DFT results

Task: estimate the HSE06@PBE result for β-TaNO in P21/c.
Answer: calculated VBM–CBM gap 3.30 eV
Measurements on TaNO (P21/c) find a band gap of 2.25 eV (powder, optical).

Q: What does HSE06@PBE give for GaAlIn2S6 in #146?
A: The calculated largest gap near E_F is 1.591 eV and the calculated energy of the lowest unoccupied state relative to the highest occupied state is 1.591 eV.

Q: What does Tersoff (force field) give for the (110) surface of zinc-blende GaAs in F-43m (22.4 Å film)?
A: The γ_surf is 0.92 J m-2.
In the lab, it shows a surface energy of 0.73 J/m² (single crystal, (110) face, indentation bend fracture).

Task: estimate the DFT-PBE result for substitutional Ga on the Al site (6-fold site) in Al3YN4 in #12 (1 of 12 replaced).
Answer: substitution energy 2.18 eV

Task: estimate the DFT-PBE result for Pt4Si3Ge in Pm.
Answer: mean density of states in a window of roughly ±0.4 eV centred on E_F 0.249 states/eV per atom

Q: What does MACE-MPA-0 (machine-learned potential) give for FeNi in #187?
A: The cell volume per atom is 11.4 A^3/atom.
In experiments on FeNi (P4/mmm), the volume is 11.49 Å³/atom (diffraction).

Task: estimate the DFT-PBEsol result for TiLuB4 in #71.
Answer: heat of formation -0.87 eV per atom

Task: estimate the r2SCAN+D3(BJ) result for WMoS2Te2 in Cm (remark: doubtful).
Answer: electron band mass 0.64 m_e

Q: What does MACE-MPA-0+D3(BJ) (machine-learned potential) give for a free-standing 2D crystal of In2SeS in #160 (N = 2 layers)?
A: The cleavage energy is 0.26 J m-2.

Task: estimate the DFT-PBE result for a (001) film of ZrC (about 9 Å thick, with Hf for the outermost Zr).
Answer: mean density of states in a window of roughly ±0.2 eV centred on E_F 0.166 states/eV per atom

Task: estimate the DFT (LDA) result for Ni.
Answer: mean density of states in a window of roughly ±0.4 eV centred on E_F 1.530 states/eV per atom, spin polarization near the Fermi level -61.05 % and largest atomic spin magnetic moment 0.600 μ_B
Experiment gives it an ordered moment of 0.6 μB (fcc, for Ni, 0 K, neutron diffraction).

Q: What does DFT-PBEsol give for the (110) surface plane of CsCl-type AlFe (10.1 Å thick film)?
A: The total magnetic moment per atom is 0.62 Bohr magnetons per atom.